Calculated properties

Formula; Space group; Case; Functional; Result; experiment
In7AsSb6; I-4m2; -; PBEsol; theoretical energy gap between occupied and unoccupied states 0.000 eV; -
SrCoGe2; R-3m; -; r2SCAN; mean atomic volume 20.1 Å3/atom; -
Cs2SiH6; P-3m1; (11-20) surface, 11.5 Å film; HISS+SOC; valence band maximum below the vacuum level 4.71 eV; -
Ta6W5Al; C2/m; -; HSE06; density of states within about 0.4 eV of the Fermi energy 0.576 states/eV per atom; -
Hf3Zr3CN5; Pmm2; As_N (site 3 of 5), 1 out of 10; WC; density of states within about 0.4 eV of the Fermi energy 0.293 states/eV per atom; -
H8CdC4N6S4; P-1; neutral S interstitial, 46-atom cell; r2SCAN+D3(BJ); maximum change in position of a host atom 0.842 Å; -
Rh2Si; Pnma; Ga_Si, 1 out of 8; PBEsol; density of states within about 0.4 eV of the Fermi energy 0.663 states/eV per atom; -
Cu2SiS3(100) slab; Cmc21; 5.4 Å thick film; PBEsol; theoretical lowest direct band-gap energy E_dir 1.771 eV; bulk Cu2SiS3 (Cc): band gap 2.56 eV (powder)
Pd8Ga2Ge; Immm; neutral O_i, 33-atom cell, chemical potentials of the pure elements; r2SCAN; ΔEf -0.48 eV; -
TaW3Mo; Fmm2; -; optB86b-vdW; density of states within about 0.4 eV of the Fermi energy 0.482 states/eV per atom; -
Ca3YAu4; Im-3m; neutral v_Ca, 32-atom cell, chemical potentials of the pure elements; PBEsol; ΔEf 2.34 eV; -
Hf2GaN; R3m; neutral Ga_Hf (site 1 of 2), calculated in a cell of 28 atoms; r2SCAN; density of states within about 0.4 eV of the Fermi energy 0.327 states/eV per atom; -
IrNi; I41/amd; (001) surface, 5.6 Å film; LDA; theoretical energy band gap 0.00 eV; -
Ca2SnTe3; P-3m1; -; PBEsol; theoretical energy band gap 1.14 eV; -
MgCdSSe; P4/mmm; -; PET-MAD-S 1.6 (machine-learned potential); mean atomic volume 20.6 Å3/atom; -
Ge3SiC; Cm; -; r2SCAN; density of states within about 0.4 eV of the Fermi energy 0.043 states/eV per atom; -